Hf2GeSiO8 (No. 82); DFT (r2SCAN); calculated largest gap near EF: 4.995 eV; calculated ε(lowest unoccupied) − ε(highest occupied): 4.995 eV
Si2C (No. 44), (100) surface plane, d_slab = 9.7 Å; DFT (PBE); ionisation energy: 5.4 eV
ZnSiO3 (R32), Al substituting for Si, 1 in 8; PBEsol+D3(BJ) (remark: doubtful); total spin moment ms of the cell: 0.005 μ_B; highest spin moment of any atom: 0.001 μ_B
LaGa2 intermetallic (No. 191); PET-OMAD-S (machine-learned potential); formation energy from the elements: -0.6 eV atom⁻¹; vs expt.: formation enthalpy = -208 kJ/mol, or -0.717 eV per atom (give or take 0.025, by direct synthesis calorimetry)
tetragonal PtS, arsenic incorporated on the sulfur sublattice, biaxial ε∥ = -0.75% on (001), doping level 1/16; DFT (PBEsol); lattice constant a: 3.449 Å; c-axis lattice parameter: 6.161 Å; mean dopant–neighbour distance over the 4 closest atoms: 2.372 Å; relative change in mean atomic volume: 0.895 %
lead zinc oxide PbZnO2 (No. 99); DFT-LDA (remark: doubtful: it relaxed to a cell whose proportions differ from the given one's by over 8%); calculated Eg (direct): 1.478 eV
dhcp Al (No. 194), (10-11) surface plane, d_slab = 7.8 Å; DFT (PBEsol) (remark: doubtful: it includes the strain energy of another functional's geometry); surface energy per unit area: 1.1 J m-2; vs expt.: Al (Fm-3m): mean surface energy = 1.08 J/m² (at the melting point)
ordered LiI0.5Cl0.5 (No. 123); DFT (PBEsol); average volume per atom: 22 Å^3/atom
LuScOs4 intermetallic (No. 186); DFT (r2SCAN); average volume per atom: 17 Å^3/atom
V2MnFe (P4/mmm), (110) surface, 4.0 Å film; DFT (r2SCAN) (remark: doubtful); density of electronic states g(E) within roughly 0.2 eV on either side of the Fermi level: 0.908 states/eV per atom
cadmium mercury zinc sulfide CdHgZnS3 (No. 156); DFT (r2SCAN); formation energy from the elements: -0.6 eV atom⁻¹
lithium lanthanum gold oxide LiLa4AuO8 (No. 65), strontium incorporated on the lanthanum sublattice (site 2 of 2), 1 in every 8 substituted; PBEsol+D3 (remark: doubtful: the moment doesn't fit the electron count, so bands are partly filled on this k-mesh); total spin moment ms of the cell: 0.709 μ_B; highest spin moment of any atom: 0.056 μ_B